DFT results

Cu8Hg3Ge4OsTe8S8 (Imm2) | DFT (r2SCAN) | atomic volume 24 Å³ per atom
SrInAlSe4 (P4/nbm) | r²SCAN+rVV10 | calculated density 4.57 g cm⁻³ | E_compound − E_competing phases 5 meV per atom | crystal binding energy relative to isolated atoms 4.07 eV per atom
Bi5CuS8 (C2/m) | hybrid DFT (HSE06) | calculated VBM–CBM gap 0.5 eV
Sr2Ga2O5 (Pbca) | r²SCAN+rVV10 | calculated smallest valence-to-conduction band separation at the same k-point 3.79 eV
LiB6C (Amm2), start: r²SCAN | G0W0@r²SCAN | minimum direct G0W0 band gap (r2SCAN starting point) 2.66 eV | smallest vertical gap minus band gap by single-shot GW on r2SCAN orbitals 0.20 eV
Sr8Cu16O15Se (Fmm2) | hybrid DFT (HSE06) | formation energy -1.4 eV per atom
(101)-oriented ordered Hf2.5Zr2.5Ga3 surface (Amm2) | DFT (r2SCAN) | surface formation energy 1.9 J m⁻²
BiMn2O6 (P-31m) | hybrid DFT (HSE06) | atomic volume 11 Å³ per atom
(100)-oriented Y2NiSi surface (P21/m) | DFT (r2SCAN) | adsorption energy of H2O calculated with the r²SCAN functional -0.86 eV | adsorption energy of NH3 calculated with the r²SCAN functional -0.96 eV | H2O adsorption energy minus NH3 adsorption energy with the r2SCAN meta-GGA functional 0.098 eV
Cs2Bi2O5 (P1) | DFT (r2SCAN) | total magnetic moment per atom 0.0 Bohr magnetons per atom
SrRhGa4Ge2 (P4/mmm) | DFT (r2SCAN) | G 23 GPa | Young's modulus 62 GPa
Mg2NbN3 (C2/c) | r²SCAN+rVV10 | atomic volume 12 Å³ per atom
Sc4NiIr3 (I4/mmm) | DFT (r2SCAN) | formation energy -1.0 eV per atom
β-lithium orthophosphate (Pmn21) | DFT (r2SCAN) | formation energy -2.6 eV per atom [measured: formation enthalpy -2096 kJ/mol (powder, 298.15 K, evaluated thermochemical data)]
HfTi2C2 (R-3m), N_i defect | DFT (r2SCAN) (remark: with one C atom pushed out of its site) | relaxation volume Ω_rel of an interstitial nitrogen atom -1.4 Å3
Ba2Sr2Au3 (Cmcm), neutral V_Sr defect, Sr-rich conditions | DFT (r2SCAN) | formation energy E_f 1.4 eV
Sn3Bi2Sb6 (R-3m) | r²SCAN+rVV10 | bulk elastic modulus 40 GPa
SrB2S4 (P21/c) | r²SCAN, without spin-orbit coupling, over all directions | average electron effective mass 1.81 m0
DyTiO3Cl (C2/m) | DFT (r2SCAN) | calculated density 5.47 g cm⁻³ | E_compound − E_competing phases -21 meV per atom
KAg2AsO4 (I-42m) | DFT (r2SCAN) | total magnetic moment per atom 0.0 Bohr magnetons per atom
Mg7Ga (P-6m2) | DFT (r2SCAN) | formation energy 0.0 eV per atom
(112)-oriented alpha-tungsten monoboride surface (I41/amd) | RPBE | DFT (RPBE) adsorption energy for H* -0.08 eV | E_ads of OH (RPBE) -0.289 eV | RPBE adsorption energy difference ΔE_H − ΔE_OH 0.20 eV
pyrite-type CdS2 (Pa-3) | DFT (r2SCAN) | formation energy -0.5 eV per atom
Sc8Te (I4/mmm) | r²SCAN+rVV10 | G 26 GPa | Young's modulus 68 GPa